Q: What does revPBE give for KBO₂ (space group R3̄c)?
A: The volume per atom is 16 Å³ per atom.
When it is measured, the volume is 14.37 Å³/atom (diffraction).

Q: What does AFQMC give for diopside (CaMgSi₂O₆) (space group C2/c) (geometry optimized with r2SCAN) (remark: in a supercell of 20 atoms, carried to the infinite crystal by the RPA)?
A: The volume per atom is 11 Å³ per atom.
In the lab, it shows a volume of 10.98 Å³/atom (diffraction).

Task: estimate the r2SCANh result for Fe₄O₅ (iron oxide) (space group Cmcm).
Answer: volume per atom 10 Å³ per atom
As measured, it has a volume of 9.94 Å³/atom (diffraction).

Q: What does B3LYP give for Sr2CuO2Cl2 (space group I4/mmm)?
A: The volume per atom is 19 Å³ per atom.
Measurements on it find a volume of 17.63 Å³/atom (diffraction).

Q: What does DFT (PBE) give for TlPbI3 (space group Cmcm)?
A: The volume per atom is 44 Å³ per atom.
When TlPbI3 (Cmcm) is measured, the volume is 40.81 Å³/atom (diffraction).

Q: What does LAK give for rutile SnO₂ (space group P4₂/mnm)?
A: The volume per atom is 12 Å³ per atom.
As measured, it has a volume of 11.92 Å³/atom (diffraction).

Q: What does r2SCAN meta-GGA give for Bi₂MnTe₄ (bismuth manganese telluride) (space group R3̄m)?
A: The volume per atom is 33 Å³ per atom.
In experiments on Bi2MnTe4 (R-3m), the volume is 31.69 Å³/atom (diffraction).

Q: What does vdW-DF2 give for Ag₂In₂GeSe₆ (space group Cc)?
A: The volume per atom is 30 Å³ per atom.
As measured, it has a volume of 25.76 Å³/atom (diffraction).

Task: estimate the r2SCAN0 result for zincite (ZnO).
Answer: volume per atom 12 Å³ per atom
As measured, it has a volume of 11.80 Å³/atom (diffraction).

Q: What does r2SCAN meta-GGA give for MoF₅ (molybdenum fluoride) (space group C2/m)?
A: The volume per atom is 15 Å³ per atom.
Experiment gives it a volume of 14.65 Å³/atom (diffraction).

Q: What does optB86b-vdW give for Cs₂Hg₃I₈ (cesium mercury iodide) (space group Cm)?
A: The volume per atom is 44 Å³ per atom.
As measured, it has a volume of 45.23 Å³/atom (294 K, diffraction).

Task: estimate the HSEsol result for Cs2HgSe2 (space group Pbam).
Answer: volume per atom 40 Å³ per atom
As measured, it has a volume of 39.83 Å³/atom (100 K, diffraction).